Simulation summary

DFT-LDA predicts that Li3Ag3I5Br [P3m1] has an atomic volume of 25 Å³/atom.
SCAN gives PbMg2SeTe2 [Imm2] (+2% uniaxial strain along [010], other dimensions held) a me* of 0.59 m0.
MACE-MPA-0 (machine-learned potential) predicts that CoIr₂Si₆ [P3̄m1] has a wavenumber of the lowest-lying optical phonon at the Brillouin zone centre (negative if imaginary) of 56.71 cm^-1.
GGA-PBE predicts that ordered Hf₀.₇₅Zr₀.₂₅O₂ [Amm2] (biaxially strained by +1.5% in the (001) plane) (remark: doubtful) has a hole eff. mass (directional harmonic avg.) of 1.481 m0 and an E(ε) − E(0) of 8.246 meV per atom.
In experiments on unstrained Fe0.8Ni0.2 (alloy), the saturation moment per atom is 2.22 μB. WC predicts that Fe₄Ni [Fmmm] (biaxially strained by -1% in the (001) plane) has a net magnetic moment μ of 2.0 μ_B/atom.
When unstrained HfSiO4 (amorphous) is measured, the band gap is 6.0 eV. HSE06@PBE predicts that hafnium orthosilicate [F4̄3m] (+2% biaxial strain in (111), no Poisson relaxation) has a calculated bandgap energy of 6.3 eV.
HSE predicts that titanium orthosilicate [Cmmm] (+4.5% [001] uniaxial strain, lateral dimensions fixed) has a calculated lowest direct bandgap of 2.659 eV.
GGA-PBEsol predicts that Ga₄Al₂P₅Sb [Cm] has a calculated lowest direct bandgap of 0.602 eV.
MACE-MPA-0 (machine-learned potential) gives anti-ThCr2Si2-type Er₂BiO₂ (P = 4 GPa) an atomic volume of 20 Å³/atom.
Experimentally, unstrained Ag3SbS3 (R3c) has a volume of 21.94 Å³/atom (diffraction). PET-OMAD-S+D3(BJ) (machine-learned potential) gives pyrargyrite (silver orthothioantimonite) (biaxially strained by -2.4% in the (0001) plane) an atomic volume of 20 Å³/atom.
RPBE predicts that CrMoAl₈ [C2/m] has a DOS within ~0.2 eV of EF of 0.382 states/eV per atom, a spin polarisation near the Fermi level of -2.72 % and a largest on-site spin moment of 0.727 μB.
SevenNet-l3i5 (machine-learned potential) predicts that ordered Hf₀.₂₅Ti₀.₇₅Si₂ [C222] (biaxially strained by +1% in the (001) plane) has an atomic volume of 15 Å³/atom.
PBE0 gives ordered HgS₀.₅Te₀.₅ [P3m1] (+2% [0001] uniaxial strain) (remark: doubtful: the run may have ended in a false, metastable or unconverged electronic or spin state) a calculated lowest direct bandgap of 0.501 eV.
MACE-MPA-0 (machine-learned potential) gives SnZrO3 [Pm-3m] a formation energy of -2.4 eV per atom.
HSEsol predicts that an atomically thin sheet of ordered InTe₀.₅Se₀.₅ (biaxial strain ε∥ = +1.5%) (remark: doubtful) has a conduction band minimum below the vacuum level of 4.3 eV.
Experimentally, SrWO4 (I41/a) has a highest zone-centre phonon of 921 cm⁻¹ (room-temperature Raman scattering). PET-OMAD-S (machine-learned potential) predicts that scheelite SrWO4 [I41/a] (remark: without LO-TO splitting) has a highest phonon wavenumber at q = 0 (without LO–TO splitting) of 905 cm^-1.
MACE-MPA-0 (machine-learned potential) gives PbSrZr₂O₆ [Cm] a wavenumber of the lowest-lying optical phonon at the Brillouin zone centre (negative if imaginary) of 32.07 cm^-1.
GGA-PBEsol gives Mn₂PdSSe₂ [P3m1] a net magnetic moment μ of 1.3 μ_B/atom.
LAK predicts that cadmium metastannate [R32] (remark: doubtful: it includes the strain energy of another functional's geometry) has a formation energy of -1.8 eV per atom.
In experiments on Na2NiAlF7 (Imma), a = 7.07, b = 10.04, c = 7.31 Å (powder, on the paper's own axes). PBE+U predicts that Na₂NiAlF₇ [Imma] has a cell length a of 7.147 Å, a unit cell dimension b of 10.16 Å and a unit-cell parameter c of 7.429 Å.
r²SCAN predicts that an atomically thin sheet of cobalt dichloride (uniaxial strain of +2% parallel to the shortest primitive vector) has a conduction band minimum below the vacuum level of 5.4 eV.
GGA-PBE predicts that strontium cerium oxide [P3m1] (biaxially strained by -2% in the (0001) plane) has a calculated lowest direct bandgap of 1.994 eV.
In the lab, MnP (Pnma) shows an ordered moment of 1.3 μB (for Mn). GGA-PBEsol gives manganese monophosphide [P6₃/mmc] (remark: not the ground state) a DOS within ~0.2 eV of EF of 0.776 states/eV per atom, an average band velocity magnitude at EF of 3.148 10⁵ m/s, a spin polarisation near the Fermi level of 10.99 % and a largest on-site spin moment of 1.193 μB.
r²SCAN gives W2GeSi3 [Pm] (-1.5% uniaxial strain along [001]) a DOS within ~0.4 eV of EF of 0.119 states/eV per atom, an E(ε) − E(0) of 4.752 meV per atom and a uniaxial normal stress (compression negative) of -7.373 GPa.
HSE06@PBE gives SnGeSi₂O₈ [Pm] (-2.25% biaxial strain in (100), no Poisson relaxation) a calculated lowest direct bandgap of 4.947 eV.
GGA-PBEsol predicts that Cu₂AuAl [Fm3̄m] (P = 2.5 GPa) has a DOS within ~0.2 eV of EF of 0.255 states/eV per atom and an average band velocity magnitude at EF of 12.53 10⁵ m/s.
DFT-LDA gives ordered SnS₀.₅Se₁.₅ [P3m1] (+2% biaxial strain in (0001), no Poisson relaxation) a calculated bandgap energy of 0.0 eV.
rSCAN gives Sn₅C₃ [Cm] a DOS within ~0.2 eV of EF of 0.227 states/eV per atom.
rev-vdW-DF2 gives Mn₂PCl [P4mm] an atomic volume of 19 Å³/atom.
GGA-PBE gives YScGaN₃ [P3m1] (remark: doubtful: it includes the strain energy of another functional's geometry) a formation energy of -1.1 eV per atom.
vdW-DF-C09 gives nickel(II) niobate [P1̄] a largest on-site spin moment of 1.501 μB.
GGA-PBEsol gives In₃N₂Sb [P3m1] a mass density of 6.858 g/cc, a ⟨dNN⟩ of 2.369 Å, a cell length a of 3.502 Å, a unit-cell parameter c of 22.53 Å and an average distance from the N site to its 4 nearest neighbors of 2.154 Å.